rock-salt ScSb in Fm-3m was studied in r2SCAN+rVV10, where its elastic shear modulus equals 42.1 GPa, its modulus of elasticity in tension equals 106 GPa, its Poisson's ratio ν equals 0.26, its D_calc equals 5.50 g/cc, its B equals 72.8 GPa and its AU equals 1.1. As measured, it has a bulk modulus of 58 GPa (powder, synchrotron X-ray diffraction under pressure).
K2Cd2O3 in P21/c was studied in r2SCAN shifted to the HSE06 gap, where its zero-frequency electronic refractive index equals 1.95, its electronic contribution to the dielectric constant equals 3.80, its optical constant n at 589 nm equals 2.23, its long-wavelength birefringence equals 0.053, its birefringence at 589 nm equals 0.114 and its direct optical absorption onset E_onset at 1 μm⁻¹ equals 1.97 eV.